Within DFT-HSE06, Ru2CoCu (space group R-3m) (remark: doubtful) is found to have a volume of 13.1 Å3/atom.
Mg$_2$Cd$_2$HgTe$_5$ (space group #44) (+1.6% (100) biaxial strain, out-of-plane dimension fixed) was studied in DFT-r2SCAN, where its mean distance to the closest neighbouring atom equals 2.841 Å, its shortest bond length from Hg to its first coordination sphere equals 2.875 Å and its maximum distance from Hg to its first-shell neighbors equals 2.884 Å.
BaWF$_6$ (space group #149) was studied in DFT-PBEsol, where its bulk modulus equals 23 GPa.
Within rVV10, Sn$_3$GeSe$_4$ (space group #6) (-0.75% [010] uniaxial strain) is found to have a volume of 27.9 Å3/atom.
Within DFT-PBEsol, RbMg$_3$ZnPAs$_2$ (space group #25) (remark: without LO-TO splitting) is found to have an ω$_{max}$(Γ) of 324 cm⁻¹.
Within r2SCAN+rVV10, BN (boron nitride) (space group #42) is found to have an a-axis length of 2.502 Å, a cell length c of 4.327 Å, a ρ of 2.312 g cm⁻³, a mean distance to the closest neighbouring atom of 1.443 Å and an average distance from N to its 3 nearest neighbors of 1.443 Å. In the lab, BN (phase not stated) shows a density of 2.25 g/cm³ (300 K).
HgSe (mercuric selenide) (space group #62) was studied in rVV10 (remark: without LO-TO splitting), where its ω$_{max}$(Γ) equals 180 cm⁻¹. When HgSe (F-43m) is measured, the highest zone-centre phonon is 133 cm⁻¹ (90 K, Raman scattering).
La$_4$O (space group #221) (-0.8% equibiaxial strain in (110)) was studied in WC, where its N(E) within ~0.2 eV of E$_F$ equals 1.101 states/eV per atom.
Within rVV10, I$_4$BrCl (space group #5) is found to have an electron effective mass of 0.84 mₑ.
Within DFT-HSE06, NbRuO$_4$ (space group #65) (remark: doubtful: the cells may be in different spin or electronic states, so their differences needn't come from the stated change; without LO-TO splitting) is found to have an ω$_{max}$(Γ) of 772 cm⁻¹.
Within optPBE-vdW, In$_4$AsBi$_3$ (space group #160) (in the unit cell of Ga$_4$AsBi$_3$) is found to have a N(E) within ~0.2 eV of E$_F$ of 0.085 states/eV per atom.
CdZnSeTe (space group #160) was studied in DFT-PBEsol, where its theoretical minimum direct band gap equals 0.645 eV.
Cs$_2$SeCl$_4$Br$_2$ (space group #139) was studied in DFT-r2SCAN, where its static dielectric constant ε$_0$ equals 6.9.
Within DFT-r2SCAN, Cu2Ni3Sn2 (space group R-3m) is found to have a formation energy per atom of -0.01 eV atom⁻¹.
Within DFT-HSE06, BaSr$_3$O$_4$ (space group #194) is found to have a theoretical E$_{gap}$ of 3.84 eV.
IrAlS (space group #31) was studied in DFT-PBEsol, where its bulk modulus equals 153 GPa.